Formula & Space group & Case & Theory & Remark & ω$_{max}$(Γ) [cm^-1] & lab value \\
\hline
Ti$_3$GaAl$_2$ & No. 65 & - & PET-OMAD-S (machine-learned potential) & without LO-TO splitting & 324 & - \\
NiPd$_3$Si$_8$ & No. 221 & - & SevenNet-0 (machine-learned potential) & without LO-TO splitting & 340 & - \\
FePtP & No. 129 & - & DFT (PBEsol) & without LO-TO splitting & 477 & - \\
PdNi2InSb & P3m1 & at 2.5 GPa & HSE06 hybrid DFT & without LO-TO splitting & 281 & - \\
Ga$_2$AlN$_2$As & No. 156 & external pressure of 4 GPa & r2SCAN meta-GGA & without LO-TO splitting & 728 & - \\
trigonal barium disilicide & - & shear strain of +3.6% between the [0001] and [1$\bar{1}$00] directions & r2SCAN meta-GGA & without LO-TO splitting & 408 & BaSi2 (orthorhombic, Pnma): highest zone-centre phonon 486 cm⁻¹ (film, Raman microscopy) \\
SrPb$_2$Br$_5$Cl & No. 8 & - & r2SCAN meta-GGA & without LO-TO splitting & 185 & - \\
infinite-layer CaCuO$_2$ & - & ε$_{biax}$ = +1% in the (100) plane & PET-OMAD-S (machine-learned potential) & without LO-TO splitting & 606 & CaCuO2 (infinite-layer, P4/mmm): highest zone-centre phonon 573 cm⁻¹ (film, 300 K, infrared reflectivity) \\